{"compound": "alpha-BiB3O6", "space_group": "C2", "method": "PBEsol, at 300 K with vibrations, on the crystal relaxed again in that", "volume per atom [Å3/atom]": 12, "expt.": "volume = 11.13 Å³/atom (diffraction)"}
{"compound": "CuFeS2 (copper iron disulfide)", "space_group": "#122", "method": "PBE", "spin magnetic moment μS on the iron atom [μ_B]": 2.94, "expt.": "ordered moment = 3.9 μB (chalcopyrite, for Fe)"}
{"compound": "alpha-dilithium oxide", "method": "B3LYP", "lattice constant a [Å]": 4.582, "expt.": "a = 4.628 Å (antifluorite)"}
{"compound": "Li2Pd3B", "space_group": "#212", "method": "r²SCAN", "energy of cohesion [eV/atom]": 4.05}
{"compound": "InNbO4", "space_group": "P2/c", "method": "PBEsol", "second-order elastic constant C33 [GPa]": 276, "second-order elastic constant C44 [GPa]": 66.3, "second-order elastic constant C66 [GPa]": 58.2}
{"compound": "IrSb3 (iridium triantimonide)", "space_group": "#204", "method": "r²SCAN", "volume per atom [Å3/atom]": 25, "expt.": "volume = 24.76 Å³/atom (diffraction)"}
{"compound": "sperrylite (platinum diarsenide)", "method": "PET-OMAD, Reuss's bound at 300 K, on a structure that the potential relaxed and DFT didn't", "bulk modulus B [GPa]": 134, "expt.": "bulk modulus = 224 GPa (cubic pyrite, powder, synchrotron X-ray diffraction in diamond anvil cell)"}
{"compound": "LuNiSi3", "space_group": "Cmmm", "method": "HSE06+D3", "formation energy [eV/atom]": -0.8}
{"compound": "MnGa4", "space_group": "#229", "method": "revTPSS", "formation energy [eV/atom]": -0.2}
{"compound": "Ba2GdInSe5", "space_group": "Cmc21", "method": "r²SCAN+rVV10", "lattice constant a [Å]": 4.289, "b lattice parameter [Å]": 18.856, "unit-cell parameter c [Å]": 13.310, "expt.": "a = 4.269, b = 18.79, c = 13.269 Å (153 K, diffraction, on the paper's own axes)"}
{"compound": "SbSeI", "space_group": "Pnma", "method": "revPBE", "remark": "it relaxed far from the starting structure", "maximum phonon frequency at Γ with the non-analytical term correction [cm⁻¹]": 229}
{"compound": "perovskite KNiF3", "space_group": "Pm-3m", "method": "r²SCAN", "G_iso [GPa]": 47.6, "tensile modulus (isotropic) [GPa]": 122, "isotropic Poisson ratio ν": 0.277, "second-order elastic constant C11 [GPa]": 176, "second-order elastic constant C12 [GPa]": 48.5, "second-order elastic constant C13 [GPa]": 48.5, "expt.": "shear modulus = 45.6 GPa (VRH average of elastic constants of Rousseau et al.), Poisson's ratio = 0.273 (cubic perovskite, 298 K, Hill average of measured single-crystal elastic constants, ultrasonic pulse)"}
{"compound": "B2 ZrRu", "space_group": "Pm-3m", "method": "r²SCAN+D4", "total magnetic moment per atom [μ_B/atom]": 0.0}
{"compound": "Ni2TiIn", "space_group": "Fm-3m", "method": "B3LYP", "formation energy [eV/atom]": -0.4, "expt.": "formation enthalpy = -114 kJ/mol (298 K, direct reaction calorimetry)"}
{"compound": "TiS3", "space_group": "P21/m", "method": "RPBE", "volume per atom [Å3/atom]": 24, "expt.": "volume = 18.12 Å³/atom (293 K, diffraction)"}
{"compound": "rocksalt rubidium iodide", "method": "r²SCAN+rVV10", "energy of cohesion [eV/atom]": 2.85, "expt.": "cohesive energy = 2.68 eV per atom (experimental atomization energy per formula unit)"}
{"compound": "cubic Sc2O3", "space_group": "Ia-3", "method": "r²SCAN", "high-frequency dielectric constant": 4.26, "expt.": "electronic permittivity = 4 (square of refractive index)"}
{"compound": "stannite CZGeSe", "method": "AM05", "volume per atom [Å3/atom]": 22, "expt.": "volume = 21.73 Å³/atom (diffraction)"}
{"compound": "tetragonal Mn2Sb", "space_group": "P4/nmm", "method": "PBE", "formation energy [eV/atom]": 0.1, "expt.": "formation enthalpy = -7.8 kcal/mol (298 K)"}
{"compound": "zincblende aluminium arsenide", "method": "OFR2", "lattice constant a [Å]": 5.664, "expt.": "a = 5.662 Å"}
{"compound": "mixed-valence perovskite CsAuI3", "system": "on the r2SCAN+rVV10 structure", "method": "PBEsol with ACBN0's U's", "calculated VBM–CBM gap [eV]": 0.4, "expt.": "band gap = 1.31 eV (mixed-valence double perovskite, direct)"}
{"compound": "CsSbSe2", "space_group": "#14", "method": "r²SCAN, corrected for spin-orbit coupling", "calculated VBM–CBM gap [eV]": 1.5}
{"compound": "tetragonal TlInTe2", "space_group": "I4/mcm", "method": "RPBE", "volume per atom [Å3/atom]": 38, "expt.": "volume = 32.38 Å³/atom (diffraction)"}
{"compound": "MoF5", "space_group": "C2/m", "method": "OFR2", "volume per atom [Å3/atom]": 14, "expt.": "volume = 14.65 Å³/atom (diffraction)"}
{"compound": "Cu3SbSe4", "space_group": "I-42m", "method": "HSEsol", "G_iso [GPa]": 28.1, "tensile modulus (isotropic) [GPa]": 74.1, "isotropic Poisson ratio ν": 0.319, "second-order elastic constant C11 [GPa]": 90.2, "second-order elastic constant C12 [GPa]": 57.5, "second-order elastic constant C13 [GPa]": 56.8, "expt.": "shear modulus = 19 GPa (298 K), Young's modulus = 53 GPa (298 K), Poisson's ratio = 0.3 (polycrystal, 96.6% dense, 295 K, from measured sound velocities)"}
{"compound": "Magnéli phase V5O9", "method": "r²SCAN", "volume per atom [Å3/atom]": 10, "expt.": "volume = 9.99 Å³/atom (diffraction)"}
{"compound": "alpha-thorium dicarbide", "space_group": "#15", "method": "OFR2", "volume per atom [Å3/atom]": 15, "expt.": "volume = 14.69 Å³/atom (diffraction)"}
{"compound": "Fe3Al2Si4", "space_group": "#63", "method": "rev-vdW-DF2", "lattice constant a [Å]": 3.641, "b lattice parameter [Å]": 12.187, "unit-cell parameter c [Å]": 10.054, "expt.": "a = 3.669, b = 12.385, c = 10.147 Å (293 K, diffraction, on the paper's own axes)"}
{"compound": "B2 HoRh", "method": "vdW-DF2", "formation energy [eV/atom]": -1.0, "expt.": "formation enthalpy = -0.904 eV/atom (298 K, high temperature calorimetry)"}
{"compound": "Ba2HgS5", "space_group": "Pnma", "method": "r²SCAN+D3", "calculated Eg^dir [eV]": 1.94}
{"compound": "Na2ZnSn2S6", "space_group": "#43", "method": "PBE0", "volume per atom [Å3/atom]": 26, "expt.": "volume = 25.28 Å³/atom (293 K, diffraction)"}
{"compound": "CaPtO3", "space_group": "Cmcm", "method": "r²SCANh", "G_iso [GPa]": 84.7, "tensile modulus (isotropic) [GPa]": 219, "isotropic Poisson ratio ν": 0.293, "second-order elastic constant C11 [GPa]": 393, "second-order elastic constant C12 [GPa]": 105, "second-order elastic constant C13 [GPa]": 70.6}